InS in I4/mmm | HSE | calculated E_gap 0.62 eV; vs experiment: InS (Pnnm): band gap = 1.9 eV (single crystal, 300 K, optical measurements)
ZrW2O8 in P213 | G0W0 with spin-orbit coupling | calculated E_gap 5.98 eV; vs experiment: band gap = 4.0 eV (powder)
Bi2OF4 in C2/c | r2SCAN+rVV10 | calculated E_gap 4.84 eV
eulytite (Bi4Si3O12) | G0W0 with spin-orbit coupling | calculated E_gap 5.53 eV; vs experiment: optical gap = 4.35 eV (single crystal, transmission cut-off wavelength)
MgV4O8 in Imm2 | r2SCAN+U | calculated E_gap 0.74 eV
RhBe16Sn7Ge8As32 in P2 | HSEsol | calculated E_gap 0.00 eV
Sc2Ti2O7 in C2/m | HSEsol | calculated E_gap 5.49 eV
KTl2BS3 in P21/m | HSE06 with spin-orbit coupling | calculated E_gap 1.67 eV
Zn2SnSiN4 in Pc | r2SCAN+rVV10 | calculated E_gap 1.97 eV
Gd2HgS4 in Fd-3m | r²SCAN | calculated E_gap 0.68 eV
Mg3Se2S in Cc | DD-r2SCANH with spin-orbit coupling | calculated E_gap 4.72 eV
Mo3Co3C in Fd-3m | r²SCAN | calculated E_gap 0.00 eV
RbGd2CuSe4 in Cmcm | HSE | calculated E_gap 1.69 eV
AgCdAlTe3 in C2221 | r²SCAN | calculated E_gap 1.42 eV
TiSi2O6 in C2/c | HSE | calculated E_gap 6.16 eV
La9Al5S21 in R3 | HSE | calculated E_gap 3.40 eV
Sr24ZnIr7O48 in P-1 | HSE | calculated E_gap 0.30 eV
Pb3Si in P-4m2 | r2SCAN+rVV10 | calculated E_gap 0.00 eV
alpha-quartz GeO2 in P3121, no spin | r2SCAN+rVV10 | calculated E_gap 4.19 eV; vs experiment: GeO2 (hexagonal, quartz type, P3121): band gap = 6.6 eV
orthorhombic MgSiN2 in Pna21 | HSE | calculated E_gap 5.55 eV; vs experiment: band gap = 5.6 eV (wurtzite-type superstructure, orthorhombic, powder, X-ray absorption and emission spectroscopy)
Ca2GaGeN in P21/m | HSE | calculated E_gap 0.40 eV
AgCd2InS4 in Cm | HSE | calculated E_gap 1.23 eV
NaNdO2 in I41/amd | r²SCAN (remark: 4f levels left out) | calculated E_gap 4.04 eV
CaMoO4 in P4/nbm | HSE | calculated E_gap 4.37 eV; vs experiment: CaMoO4 (tetragonal scheelite, I41/a): band gap = 4.5 eV (single crystal, optical absorption)